Simulation summary

O6 Sn1 Sr1 Ta2 (No. 123) / r²SCAN / volume 13 Å³ per atom
Al3 As1 P1 Sb1 (No. 156), -2% uniaxial strain along [11-20] / GGA-PBE (remark: without LO-TO splitting) / highest Γ-point phonon frequency 419 cm-1
C4 Ge3 Sn1 (No. 12) / r²SCAN / energy per atom referenced to the Pm atomic arrangement -11.01 meV atom⁻¹
Fe3 Li2 O8 Te1 (No. 186), at 1.5 GPa / GGA-PBEsol / DOS within ~0.4 eV of E_F 0.575 states/eV per atom / spin polarization P close to the Fermi level -29.58 % / largest atomic spin magnetic moment 3.450 μB
O9 Pb3 Ti2 Zr1 (No. 25), +3% biaxial strain in the (100) plane / PET-OMat-S+D3(BJ) (machine-learned potential) / volume 14 Å³ per atom
Ge1 Pd1 Pt1 Si1 (No. 6) / GGA-PBE / volume 16 Å³ per atom
Co1 Cu1 Sn2 (No. 187), -1% uniaxial strain along [11-20] / PET-MAD-S 1.6 (machine-learned potential) / volume 18 Å³ per atom
Re1 S1 Te1 (No. 160), -1% biaxial strain in the (0001) plane / r2SCAN+D3(BJ) / volume 20 Å³ per atom [experimental value: unstrained Re1 S1 Te1 (F-43m): volume 21.19 Å³/atom (diffraction)]
Mn2PtNi5 (Pmmm), +2% uniaxial strain along [100] / GGA-PBEsol / DOS within ~0.2 eV of E_F 1.069 states/eV per atom / spin polarization P close to the Fermi level 12.30 % / largest atomic spin magnetic moment 3.123 μB / E_strain 2.383 meV atom⁻¹ / σ_uniaxial (tensile > 0) 3.654 GPa
Hf2 S8 Sn1 Ti1 (No. 8), -1.5% biaxial strain in the (100) plane / mBJ / calculated E_gap 1.0 eV
B2 MgLu / GGA-PBEsol / DOS within ~0.2 eV of E_F 1.121 states/eV per atom / average Fermi velocity 3.817 10⁵ m/s
HfSSe (P3m1), +4.5% shear strain between [0001] and [1-100] / HSE06@PBE / calculated E_g (direct) 2.500 eV
Co5 Fe1 Mn1 Pt1 (No. 47), -1% uniaxial strain along [010] / MACE-MPA-0 (machine-learned potential) / E_strain 1.002 meV atom⁻¹ / σ_uniaxial (tensile > 0) -2.712 GPa
SrCaAsBr (Pmm2), on the lattice of SrCaAsI / rev-vdW-DF2 (remark: without LO-TO splitting) / highest Γ-point phonon frequency 214 cm-1
GeS (P63/mmc) / rev-vdW-DF2 / DOS within ~0.2 eV of E_F 0.127 states/eV per atom / energy difference ΔE with respect to the Cmcm phase 97.68 meV atom⁻¹
ZnTe (P63mc), +2% biaxial strain in the (0001) plane / Stillinger-Weber (force field) / E_strain 6.292 meV atom⁻¹ / average in-plane normal stress (+ tensile, − compressive) 1.818 GPa
GaSbCl3I3 (P3) / PBE+D3(BJ) / bulk modulus B_0 11 GPa
Ge2 Sb1 Te5 V1 (No. 156), +1% uniaxial strain along [11-20], other dimensions held / rev-vdW-DF2 / DOS within ~0.2 eV of E_F 0.447 states/eV per atom / spin polarization P close to the Fermi level 90.34 % / largest atomic spin magnetic moment 2.111 μB / E_strain 0.671 meV atom⁻¹ / σ_uniaxial (tensile > 0) 0.829 GPa
NbVO5 (Cm), -1.2% biaxial strain in the (001) plane / GGA-PBEsol / maximum first-shell Nb–neighbour separation r_max 2.256 Å / strain component in the direction normal to (001) 1.233 %
cubic BTO (No. 221), -2% biaxial strain in the (001) plane / PET-OMat-S (machine-learned potential) (remark: without LO-TO splitting) / highest Γ-point phonon frequency 476 cm-1 [experimental value: unstrained BaTiO3 (P4mm): highest zone-centre phonon 515 cm⁻¹ (single crystal, Raman)]
As2 Bi1 Mg3 P1 (No. 187) / LDA / calculated E_gap 0.0 eV
Y4HfZrSi2O14 (Cm) / LDA / ΔH_f -3.7 eV per atom
Al4 W1 (No. 8), -0.5% uniaxial strain along [001] / r²SCAN / lattice parameter along the a axis 5.239 Å / b lattice parameter 17.70 Å / cell parameter along the c axis 5.173 Å / ρ 6.147 g/cm^3 / average nearest-neighbor distance 2.607 Å / shortest Al nearest-neighbour distance 2.538 Å [experimental value: unstrained Al4 W1 (Cm): density 6.04 g/cm³ (X-ray)]
rock-salt zirconium mononitride (No. 225), +4.5% biaxial strain in the (110) plane / vdW-DF / DOS within ~0.2 eV of E_F 0.359 states/eV per atom / average Fermi velocity 9.288 10⁵ m/s / E_strain 64.45 meV atom⁻¹ / average in-plane normal stress (+ tensile, − compressive) 17.31 GPa